| Crystal | Symmetry | Case | Theory | Remark | Result | expt. |
|---|---|---|---|---|---|---|
| Fe₃Y | R3̄m, no. 166 | ε_biax = -0.8% in the (0001) plane | PBE | - | electronic DOS in a window of about ±0.4 eV centered on the Fermi energy 1.017 states/eV per atom; spin polarization P close to the Fermi level -16.69 %; maximum atom-resolved spin moment 2.205 μB; strain energy per atom 1.241 meV/atom; average of the two in-plane principal stresses (tension taken as positive) -1.532 GPa | unstrained Fe3Y (R-3m): ordered moment 1.77 μB (polycrystal, for Fe, 2 K, mean over Fe sites) |
| GaInS₃ | C2/m, no. 12 | ε_biax = +1% in the (001) plane | PBEsol | - | strain energy per atom 1.568 meV/atom; average of the two in-plane principal stresses (tension taken as positive) 1.325 GPa | - |
| ordered W₀.₅Mo₀.₅S₂ | P6̄m2, no. 187 | ε_biax = +1% in the (0001) plane | GFN1-xTB (tight binding) | doubtful: it relaxed to a cell whose proportions differ from the given one's by over 8% | calculated minimum direct energy gap 1.011 eV | unstrained W0.5Mo0.5S2 (alloy, 2H, P63/mmc): smallest direct gap 1.94 eV (80 K, reflectance spectroscopy) |
| Co₄HfSi₄Zr | C2/m, no. 12 | ε_biax = +1% in the (010) plane | MACE-MPA-0 (machine-learned potential) | - | strain energy per atom 2.848 meV/atom; average of the two in-plane principal stresses (tension taken as positive) 3.285 GPa | - |
| HfSnS4 | Imma | - | r²SCAN | - | lowest zone-centre optic mode frequency (negative when imaginary) 36.35 cm⁻¹ | - |
| Al₃AsP₂ | P3m1, no. 156 | uniaxial strain ∥ [11̄00]: +1.5%, transverse dimensions constant | PET-OMAD-S (machine-learned potential) | - | strain energy per atom 1.997 meV/atom; uniaxial stress (tension positive) 1.978 GPa | - |
| dhcp aluminum | - | ε_biax = +3% in the (0001) plane | PBEsol | without LO-TO splitting | maximum zone-center phonon frequency (no LO-TO splitting) 343 cm⁻¹ | - |
| O₆PbSr₂Zr | Fm3̄m, no. 225 | with the lattice vectors of Ba₂ZrPbO₆ | PBE | doubtful | hole effective mass (harmonic mean over directions) 1.306 m₀ | - |